Calculated properties

Within PET-OMat-S+D3(BJ) (machine-learned potential), ZrSiC2 [P63mc, no. 186] is found to have a V/N of 13.3 Å³/atom.
SrZrO3 [Imma] was studied in PBEsol, where its calculated density equals 5.477 g cm⁻³, its average nearest-neighbour interatomic distance equals 2.170 angstrom, its a-axis lattice constant equals 5.801 angstrom, its lattice parameter b equals 8.145 angstrom, its c-axis lattice parameter equals 5.822 angstrom and its closest interatomic contact involving zirconium equals 2.089 angstrom. In experiments on SrZrO3 (perovskite, Pnma), the density is 5.458 g/cm³ (from unit-cell volume).
Within PBE, a nanosheet of MoReS4 is found to have an electron work function of 4.47 eV.
Within HSE06, Cu2ZnGeTe4 [I-42m, no. 121] is found to have a computed lowest direct bandgap of 0.508 eV.
cubic GeTe [Fm-3m] was studied in HSE06, where its computed band-gap energy equals 0.29 eV. When GeTe (amorphous) is measured, the optical gap is 0.5 eV (300 K, photon energy where absorption coefficient is 100 cm-1, optical absorption).
Within MEAM (force field), alpha2-trititanium aluminide ([0001]–[1-100] shear strain: +2.4%) (remark: without LO-TO splitting) is found to have a highest phonon wavenumber at q = 0 (without LO–TO splitting) of 365 1/cm.
A nanosheet of MoSSe was studied in PBEsol, where its a-axis lattice constant equals 3.202 angstrom, its average nearest-neighbour interatomic distance equals 2.435 angstrom and its thickness excluding van der Waals radii equals 3.224 angstrom.
PbSnO3 [Amm2] was studied in HSE06, where its computed band-gap energy equals 2.13 eV. Measurements on PbSnO3 (Fd-3m) find a band gap of 2.8 eV (powder, UV-vis diffuse reflectance).
Within PBE, PdNiGe2 [P21/m, no. 11] (-0.5% (001) biaxial strain) is found to have an a-axis lattice constant of 5.578 angstrom, a lattice parameter b of 3.539 angstrom, a c-axis lattice parameter of 6.137 angstrom, a calculated density of 8.508 g cm⁻³, an average nearest-neighbour interatomic distance of 2.418 angstrom and a smallest first-neighbour distance of nickel of 2.357 angstrom.
Fe3Sn [P63/mmc] was studied in revTPSS, where its magnetization M equals 1.72 Bohr magnetons per atom. As measured, it has a saturation moment per atom of 1.7 μB (single crystal, 2 K, SQUID magnetometry).
A nanosheet of GeBiSbTe4 was studied in LDA (remark: doubtful), where its electron affinity equals 5.22 eV.
Within WC, HgZn3S2Se2 [Amm2] (+2% biaxial strain in the (010) plane) is found to have a computed band-gap energy of 0.60 eV.
Within r2SCAN, SrVGe3O9 [P-6c2, no. 188] is found to have a highest spin magnetic moment among all atomic sites of 0.990 Bohr magnetons.
Within WC, K2MoCl6 [Fm-3m] is found to have a N(E) within ~0.2 eV of EF of 0.540 states/eV per atom, a spin polarization ratio near the Fermi energy of 100 % and a highest spin magnetic moment among all atomic sites of 1.563 Bohr magnetons.
spinel nickel germanate (+1.6% (001) biaxial strain) was studied in PBEsol, where its V/N equals 10.0 Å³/atom.
Within PBEsol, Pb2Zn3S4Se [R3m] is found to have a hole eff. mass (directional harmonic avg.) of 0.884 m₀.